DFT results

crystal & symmetry & method & formation energy [eV/atom] & experimental value \\
\hline
monoclinic WO$_{3}$ & P2$_{1}$/c & r2SCAN+rVV10, corrected for spin-orbit coupling & -2.32 & formation enthalpy -201.45 kcal/mol (298 K, yellow form) \\
tetragonal Ni₂TmB₂C & #139 & r2SCAN+D3 & -0.59 & - \\
Fe2P & P-62m & revTPSS & -0.50 & formation enthalpy -38.5 kcal/mol (298 K) \\
Cs$_{2}$Hg$_{3}$S$_{4}$ & Ibam & LAK & -0.64 & - \\
MgNi3C & Pm-3m & PBE0 & -0.10 & - \\
rock-salt LaTe & Fm$\bar{3}$m & optB86b-vdW & -1.61 & formation enthalpy -279.2 kJ/mol (298 K, Knudsen effusion mass spectrometry) \\
PtAs$_{2}$ & Pa$\bar{3}$ & rev-vdW-DF2 & -0.50 & formation enthalpy -175.7 kJ/mol (powder, 298 K, torsion effusion decomposition pressures) \\
Hg3Se2Br2 & C2/m & HSEsol & -0.47 & - \\